Crystal & Symmetry & System & Theory & Result & lab value \\
\hline
AlAuBr$_4$ & R$\bar{3}$m, rhombohedral & - & r2SCAN meta-GGA & density of states within about 0.2 eV of the Fermi level 0.842 states/eV per atom & - \\
cubic spinel cadmium indium oxide & - & under biaxial strain of +1.5% in the (110) plane & DFT (PBE) & volume 14.6 Å³/atom & unstrained CdIn2O4 (Fd-3m): volume 13.75 Å³/atom (diffraction) \\
VTa$_2$O$_6$ & Cmmm, orthorhombic & - & PET-OMat-S (machine-learned potential) & lowest optical phonon at the zone centre (negative if imaginary) 38.12 cm⁻¹ & - \\
Pb2NbTiO6 & P4/mmm & - & r2SCAN meta-GGA & density of states within about 0.2 eV of the Fermi level 0.238 states/eV per atom & - \\